With GW (G0W0@r2SCAN), we obtain for KCaI2Br (P1) (+3% biaxial strain in the (001) plane) a theoretical band-gap energy of 6.27 eV.

With optPBE-vdW, we obtain for NbSn2PtS8 (P2/m) a theoretical band-gap energy of 0.00 eV.

Calculations on NbVSe5 (C2) with rev-vdW-DF2 yield a theoretical band-gap energy of 0.00 eV.

With v2-sregTM, we obtain for Hf3Nb5Ru4 (I4/mmm) ([001] axis strained uniaxially by -2%) a theoretical band-gap energy of 0.00 eV.

Calculations on wurtzite BP ([0001] axis strained uniaxially by -2.4%) with r2SCAN yield a theoretical band-gap energy of 1.17 eV. Measurements on unstrained BP (F-43m) find a band gap of 2.0 eV (300 K).

With DD-r2SCANH, we obtain for fergusonite LuNbO4 (C2/c) (+1.6% uniaxial strain along [100]) a theoretical band-gap energy of 6.12 eV.

With DSH, we obtain for CdCN2 (R-3m) ([11-20], [1-100] shear strain component = +3.6%) a theoretical band-gap energy of 4.45 eV.

Calculations on ReRhCoSi (F-43m) with HSE06 yield a theoretical band-gap energy of 0.00 eV.

With GW (G0W0@r2SCAN), we obtain for SrCaBr4 (Cmmm) a theoretical band-gap energy of 7.36 eV.

With HSE06, we obtain for rock salt SrO (Fm-3m) ([111] axis strained uniaxially by -1.6%) a theoretical band-gap energy of 4.76 eV. Experimentally, unstrained SrO (Fm-3m) has a band gap of 5.7 eV.

Calculations on RbAlS2 (Ama2) with r2SCAN yield a theoretical band-gap energy of 3.76 eV.

With DSH, we obtain for ScAl3N4 (P3m1) a theoretical band-gap energy of 5.02 eV.

With rSCAN, we obtain for Al3P2As (P3m1) a theoretical band-gap energy of 1.68 eV.

Calculations on B2 ScIr (Pm-3m) with HSE06 yield a theoretical band-gap energy of 0.00 eV.

Calculations on LuSb2O4Cl (P4/mmm) ((100) in-plane biaxial strain of +2.4%) with MS0 yield a theoretical band-gap energy of 1.08 eV.

Calculations on Zr3SnO8 (P-43m) with evGW0@r2SCAN yield a theoretical band-gap energy of 5.95 eV.